First-principles data

At the revPBE level, fcc aluminum shows an average volume per atom of 17 Å3/atom. In experiments on it, the volume is 16.41 Å³/atom (diffraction).